First-principles data

Task: estimate the PBEsol result for LiCuSe (P63/mmc).
Answer: cell volume per atom 16 Å^3/atom

Task: estimate the PBEsol result for Au3Cu2 (#164).
Answer: cell volume per atom 16 Å^3/atom

Task: estimate the PBEsol result for LiMg2AlSe4 (#82).
Answer: cell volume per atom 24 Å^3/atom

Task: estimate the rVV10 result for TiSnS2Se2 (#8) (-2.4% uniaxial strain along [010]).
Answer: cell volume per atom 24 Å^3/atom

Q: What does r2SCAN give for Rh2Al3 (#70)?
A: The cell volume per atom is 14 Å^3/atom.

Task: estimate the r2SCAN result for VSn2 (#181).
Answer: cell volume per atom 20 Å^3/atom
In the lab, VSn2 (Fddd) shows a volume of 20.24 Å³/atom (diffraction).

Q: What does r²SCAN+rVV10 give for RhSb3Se3S5 (#8)?
A: The cell volume per atom is 23 Å^3/atom.

Q: What does LDA give for Sn2BiAsSe2S3 (#8)?
A: The cell volume per atom is 25 Å^3/atom.

Task: estimate the r2SCAN result for RhIn3 (Cmcm) (at 4 GPa).
Answer: cell volume per atom 20 Å^3/atom

Q: What does r²SCAN+SOC give for ZrIrSi (#62)?
A: The cell volume per atom is 16 Å^3/atom.

Task: estimate the r2SCAN result for V3W5 (#229) (+1.2% uniaxial strain along [111]).
Answer: cell volume per atom 15 Å^3/atom

Task: estimate the rVV10 result for C6H18Cl4P2Si (#14) (at 1 GPa).
Answer: cell volume per atom 10 Å^3/atom
As measured, C6H18Cl4P2Si (P21/c) at ambient pressure has a volume of 11.17 Å³/atom (120 K, diffraction).

Task: estimate the LDA result for Ba2TiSnS6 (#99) (-1.6% biaxial strain in the (001) plane) (remark: doubtful: it relaxed to a cell whose proportions differ from the given one's by over 8%).
Answer: cell volume per atom 23 Å^3/atom

Task: estimate the HISS result for AuAlSiSe4 (#82).
Answer: cell volume per atom 24 Å^3/atom

Q: What does r2SCAN give for LuMgF5 (C2/c)?
A: The cell volume per atom is 14 Å^3/atom.

Task: estimate the PBEsol result for NbRh5 (#65) (-0.8% biaxial strain in the (010) plane).
Answer: cell volume per atom 14 Å^3/atom

Q: What does PBEsol give for Cu2ZnPbS4 (#111)?
A: The cell volume per atom is 20 Å^3/atom.

Task: estimate the PBEsol result for Ba2LaCoO6 (Fm-3m) (+1% biaxial strain in the (001) plane).
Answer: cell volume per atom 15 Å^3/atom

Q: What does r2SCAN give for Pb2Sn2SeS3 (#65) (+1% uniaxial strain along [001])?
A: The cell volume per atom is 26 Å^3/atom.

Q: What does SevenNet-0 (machine-learned potential) give for Cs2AlInC4O12 (#2)?
A: The cell volume per atom is 15 Å^3/atom.

Q: What does PET-OMat-S+D3(BJ) (machine-learned potential) give for C2As2F12N2Te4 (#14) (at 1 GPa)?
A: The cell volume per atom is 17 Å^3/atom.

Q: What does r2SCAN give for Zn2LaBiO6 (#148)?
A: The cell volume per atom is 14 Å^3/atom.

Task: estimate the PBEsol result for ZrNbMn2 (#141) (spins alternating (110) planes).
Answer: cell volume per atom 15 Å^3/atom

Q: What does PBEsol give for Nb8Ti (I4/mmm) (-3.6% biaxial strain in the (100) plane)?
A: The cell volume per atom is 17 Å^3/atom.

Task: estimate the r2SCAN result for Sr2CuNiO3Se (#129).
Answer: cell volume per atom 15 Å^3/atom

Task: estimate the LDA result for C4H12Br4CuN2 (#15) (at 3 GPa).
Answer: cell volume per atom 10 Å^3/atom

Task: estimate the HSE06 result for Mg5CrNi2O8 (#123).
Answer: cell volume per atom 9 Å^3/atom

Q: What does PBEsol give for Ir2GaB2 (#139)?
A: The cell volume per atom is 11 Å^3/atom.

Q: What does PBEsol give for Au2In4Sn (#107)?
A: The cell volume per atom is 23 Å^3/atom.

Q: What does EAM (force field) give for CoNiCu3 (#44)?
A: The cell volume per atom is 11 Å^3/atom.

Task: estimate the PET-OMat-S (machine-learned potential) result for ScAgSe2 (#164).
Answer: cell volume per atom 22 Å^3/atom

Q: What does MACE-MPA-0 (machine-learned potential) give for Ba5BiPO2 (#8)?
A: The cell volume per atom is 33 Å^3/atom.